Compound; Space group; Theory; Result; lab value
γ-GeSe4Sr2; -; r2SCAN; r2SCAN band gap without spin-orbit coupling 2.14 eV; band gap = 2.0 eV (optical)
AlFe2La2; P4/mbm; r2SCAN; "Al 3p electron count per atom (filled states) 2.3; DOS-weighted average of E − EF over occupied Al 3p states -1.84 eV"; -
C3Hf2Ta2; C2/m; r2SCAN; "Hf 5d PDOS at EF (states/eV/Hf atom) 0.43; Ta 5d PDOS at EF (states/eV/Ta atom) 0.36; C 2p PDOS at EF (states/eV/C atom) 0.085"; -
Ca2Cr2O7; P-1; HSE06; calculated energy band gap 1.80 eV; -
CoGa5Gd; P4/mmm; r2SCAN; ΔEf -0.44 eV per atom; -
S4Zr3; P-1; r2SCAN; "Zr 4d PDOS at EF (states/eV/Zr atom) 0.65; S 3p PDOS at EF (states/eV/S atom) 0.063"; -
C8H6CaO5; P2_1/c; r2SCAN+rVV10; "Bader volume averaged over Ca sites 12.0 Å3; Bader volume averaged over H sites 5.3 Å3; Bader volume averaged over C sites 9.6 Å3; Bader volume averaged over O sites 17.4 Å3"; -
ordered Cs1.5Na0.5OsO4; P-3m1; r2SCAN; calculated energy band gap 1.27 eV; -
Fr6H5I; C2/m; r2SCAN+rVV10; ΔEf -0.43 eV per atom; -
NpS6Tl3U2; C2/m; r2SCAN+rVV10; "U spin moment magnitude (with SOC) 2.34 μB; Np spin moment magnitude (with SOC) 3.53 μB"; -
Pt3Si2Sr; P6_3/mmc; r2SCAN; "shortest Pt–Si distance 2.42 Å; shortest Sr–Pt distance 3.34 Å"; -
AgClHg; Pmn2_1; r2SCAN+rVV10; "Bader volume averaged over Ag sites 18.5 Å3; Bader volume averaged over Hg sites 26.6 Å3; Bader volume averaged over Cl sites 25.3 Å3"; -
C8H16Br4S4Sn; Cmcm; r2SCAN+rVV10; "E_above_hull 46 meV atom⁻¹; cohesive energy per atom 3.88 eV per atom; crystallographic density Dx 2.67 g/cm3; ΔHf (incl. SOC) -0.222 eV per atom"; -
marcasite-type RuP2; Pnnm; r2SCAN; incompressibility 200 GPa; -
AgBr4Cu2Rb; I222; r2SCAN+rVV10; "electron density-of-states effective mass 0.47 m0; 300 K effective density of conduction-band states NC 8.1e+18 cm^-3; energy separation to the next conduction band 1.31 eV; effective mass of holes 1.5 m0; hole DOS effective mass 1.4 m0; NV (300 K) 4.3e+19 cm^-3"; -
Nb3O9Th; P2_1/m; r2SCAN; "mean net atomic charge of Th from Bader analysis 2.84 e; mean net atomic charge of Nb from Bader analysis 2.75 e; mean net atomic charge of O from Bader analysis -1.23 e"; -